Crystal	Symmetry	Case	measured	Theory	Result
AlNiGe	#216	pressure: 8 GPa	-	r²SCAN	a 5.494 angstrom; density ρ 6.340 g/cc; average distance from each atom to its closest neighbor 2.379 angstrom; minimum distance from Al to its nearest neighbors 2.379 angstrom; maximum distance from Al to its first-shell neighbors 2.379 angstrom; volume change -5.074 %
AlZr	#123	-	AlZr (Cmcm): density = 5.02 g/cm³ (X-ray density, Guinier X-ray diffraction)	r²SCAN	a 3.038 angstrom; c-axis length 4.164 angstrom; density ρ 5.106 g/cc; average distance from each atom to its closest neighbor 2.992 angstrom
ilmenite-type sodium niobium oxide	#148	-2% biaxial strain parallel to (0001)	unstrained NaNbO3 (R-3): a = 5.343, c = 15.649 Å (time-of-flight powder neutron diffraction); unstrained NaNbO3 (lueshite, Pbcm): density = 4.44 g/cm³	r²SCAN	a 5.235 angstrom; c-axis length 15.75 angstrom; density ρ 4.367 g/cc; average distance from each atom to its closest neighbor 1.969 angstrom; minimum distance from O to its nearest neighbors 1.881 angstrom; maximum distance from O to its first-shell neighbors 1.881 angstrom
calcium tin oxide (CaSnO3)	#63	-	CaSnO3 (perovskite type, Pnma): density = 5.572 g/cm³ (X-ray cell volume)	r²SCAN	a 3.124 angstrom; cell length b 10.35 angstrom; c-axis length 7.534 angstrom; density ρ 5.638 g/cc; average distance from each atom to its closest neighbor 2.124 angstrom; minimum distance from Sn to its nearest neighbors 2.050 angstrom
CoYLa	#71	pressure: 4 GPa	-	r²SCAN	a 3.545 angstrom; cell length b 6.945 angstrom; c-axis length 11.70 angstrom; density ρ 6.614 g/cc; average distance from each atom to its closest neighbor 2.627 angstrom; minimum distance from Co to its nearest neighbors 2.542 angstrom
AlB3As4	R3m	at 20 GPa	-	r²SCAN	a 3.343 angstrom; c-axis length 34.16 angstrom; density ρ 5.409 g/cc; average distance from each atom to its closest neighbor 2.032 angstrom; minimum distance from As to its nearest neighbors 1.989 angstrom; maximum distance from As to its first-shell neighbors 2.246 angstrom
AlFeF5	#71	-	a = 3.557, b = 6.203, c = 7.429 Å (diffraction, on the paper's own axes)	HSE	a 3.572 angstrom; cell length b 6.250 angstrom; c-axis length 7.471 angstrom; density ρ 3.541 g/cc; average distance from each atom to its closest neighbor 1.819 angstrom
SnPb3S4	#12	+0.75% biaxial strain parallel to (001)	-	r²SCAN	a 14.02 angstrom; cell length b 4.229 angstrom; c-axis length 7.225 angstrom; density ρ 6.831 g/cc; average distance from each atom to its closest neighbor 2.946 angstrom; minimum distance from Pb to its nearest neighbors 2.962 angstrom
ScIrNiIn	F-43m	-	-	r²SCAN	a 6.351 angstrom; density ρ 10.65 g/cc; average distance from each atom to its closest neighbor 2.750 angstrom
RhTeS2	#12	-	-	r²SCAN	a 6.196 angstrom; cell length b 3.565 angstrom; c-axis length 7.918 angstrom; density ρ 5.776 g/cc; average distance from each atom to its closest neighbor 2.445 angstrom; cell angle beta (conventional cell) 104.4 degrees
iron pyrite (FeS2)	-	pressure: 10 GPa	FeS2 (Pa-3) at ambient pressure: density = 5 g/cm³ (298 K); FeS2 (pyrite, Pa-3) at ambient pressure: a = 5.41 Å	r²SCAN	a 5.303 angstrom; density ρ 5.344 g/cc; average distance from each atom to its closest neighbor 2.157 angstrom; minimum distance from S to its nearest neighbors 2.129 angstrom; maximum distance from S to its first-shell neighbors 2.215 angstrom; volume change -5.453 %
Mg3TaN3	Cmcm	-1% biaxial strain in the (100) plane	-	r²SCAN	a 7.889 angstrom; cell length b 10.49 angstrom; c-axis length 4.381 angstrom; density ρ 5.419 g/cc; average distance from each atom to its closest neighbor 2.022 angstrom; minimum distance from N to its nearest neighbors 1.918 angstrom